Experiment gives AuSe (C2/m) a volume of 23.11 Å³/atom (diffraction). optB86b-vdW gives alpha-AuSe [C2/m, No. 12] a volume of 23.6 Å³ per atom.

DFT-r2SCAN gives Ga2ZrO5 [P21/c] a calculated Eg of 3.49 eV.